Crystal  Symmetry  System  Theory  Result  expt.
rhombohedral GaIn7AsSb7  R3m  uniaxially strained by +1.2% along [0001]  GGA-PBE  lattice constant a 4.613 Å; lattice constant c 91.55 Å; density 5.317 g/cm³; mean distance to the nearest neighbour 2.809 Å; shortest distance from Ga to its first shell of neighbours 2.722 Å; longest distance from Ga to its first shell of neighbours 2.782 Å  -
orthorhombic Fe2DySiC  Cmcm  -  GGA-PBE  lattice constant a 3.747 Å; lattice constant b 10.40 Å; lattice constant c 6.759 Å  -
orthorhombic Ni3Mn2CrP3  Amm2  -  GGA-PBEsol  lattice constant a 3.438 Å; lattice constant b 9.919 Å; lattice constant c 5.830 Å; density 7.197 g/cm³; mean distance to the nearest neighbour 2.230 Å; shortest distance from Mn to its first shell of neighbours 2.308 Å  -
tetragonal GeO  P4/nmm  under an applied pressure of 0.5 GPa  r²SCAN+rVV10  lattice constant a 3.550 Å; lattice constant c 4.270 Å; density 5.472 g/cm³; mean distance to the nearest neighbour 2.051 Å; shortest distance from Ge to its first shell of neighbours 2.051 Å; longest distance from Ge to its first shell of neighbours 2.051 Å  -
B2 AlIr  Pm-3m  -  r²SCAN  lattice constant a 2.994 Å; density 13.56 g/cm³; mean distance to the nearest neighbour 2.593 Å; shortest distance from Ir to its first shell of neighbours 2.593 Å; longest distance from Ir to its first shell of neighbours 2.593 Å  a = 2.983 Å (powder), density 13.709 g/cm³ (X-ray)
gamma-WO3  -  uniaxially strained by -2% along [010]  GGA-PBEsol  lattice constant a 7.582 Å; lattice constant b 7.348 Å; lattice constant c 7.705 Å; density 7.176 g/cm³; mean distance to the nearest neighbour 1.811 Å; shortest distance from W to its first shell of neighbours 1.784 Å  WO3 (monoclinic, P21/c): a = 7.297, b = 7.528, c = 7.68 Å (powder, P21/n setting, XRD Rietveld refinement, on the paper's own axes); unstrained WO3 (P21/c): density 7.16 g/cm³ (crystalline, approximate)
orthorhombic Ti2CaBaO6  Imm2  (001) biaxial strain, ε = -2%  GGA-PBEsol  lattice constant a 5.448 Å; lattice constant b 7.646 Å; lattice constant c 5.737 Å; density 5.130 g/cm³; mean distance to the nearest neighbour 2.002 Å; shortest distance from O to its first shell of neighbours 1.852 Å  -
rhombohedral Zn8TiZr3  R3m  uniaxially strained by +0.75% along [0001]  r²SCAN  lattice constant a 5.137 Å; lattice constant c 25.42 Å; density 7.241 g/cm³; mean distance to the nearest neighbour 2.710 Å; shortest distance from Zr to its first shell of neighbours 2.971 Å; longest distance from Zr to its first shell of neighbours 3.211 Å  -
MoWTe4  -  free-standing 2D crystal  LDA  lattice constant a 3.458 Å; lattice constant b 5.990 Å; mean distance to the nearest neighbour 2.683 Å; height between the outermost atoms 3.590 Å  -
hexagonal InScN2  P-6m2  uniaxially strained by +3.6% along [0001]  GGA-PBEsol  lattice constant a 3.690 Å; lattice constant c 4.814 Å; density 5.493 g/cm³; mean distance to the nearest neighbour 2.131 Å; shortest distance from In to its first shell of neighbours 2.131 Å; longest distance from In to its first shell of neighbours 2.407 Å  -
hexagonal Hg  P6/mmm  -  r²SCAN  lattice constant a 5.446 Å; lattice constant c 3.203 Å; density 12.14 g/cm³; mean distance to the nearest neighbour 3.164 Å; shortest distance from Hg to its first shell of neighbours 3.145 Å; longest distance from Hg to its first shell of neighbours 3.529 Å  Hg (rhombohedral A10, R-3m): density 14.193 g/cm³ (234 K)
monoclinic TaFeO2Se2  P2/m  -  GGA-PBEsol  lattice constant a 5.633 Å; lattice constant b 3.070 Å; lattice constant c 5.633 Å; density 7.548 g/cm³; mean distance to the nearest neighbour 2.166 Å; β of the conventional cell 105.5 °  -
TiSi  Cmmm  -1% uniaxial strain along [010]  GGA-PBE  lattice constant a 3.652 Å; lattice constant b 4.172 Å; lattice constant c 3.821 Å; density 4.332 g/cm³; mean distance to the nearest neighbour 2.643 Å; shortest distance from Si to its first shell of neighbours 2.643 Å  unstrained TiSi (Pnma): density 4.32 g/cm³ (X-ray)
MgGa2S2Se2  C2  +0.75% biaxial strain in the (001) plane  GGA-PBEsol  lattice constant a 7.891 Å; lattice constant b 10.48 Å; lattice constant c 5.524 Å; density 3.894 g/cm³; mean distance to the nearest neighbour 2.353 Å; shortest distance from Ga to its first shell of neighbours 2.297 Å  -
Ti2HfCN2  P3m1  -  GGA-PBEsol  lattice constant a 3.082 Å; lattice constant c 7.487 Å; density 8.471 g/cm³; mean distance to the nearest neighbour 2.152 Å; shortest distance from C to its first shell of neighbours 2.152 Å; longest distance from C to its first shell of neighbours 2.220 Å  -
trigonal ReMoS3Te  P3m1  (0001) biaxial strain, ε = -1%  PBE+D3(BJ)  lattice constant a 3.144 Å; lattice constant c 12.76 Å; density 7.693 g/cm³; mean distance to the nearest neighbour 2.450 Å; shortest distance from Re to its first shell of neighbours 2.349 Å; longest distance from Re to its first shell of neighbours 2.349 Å  -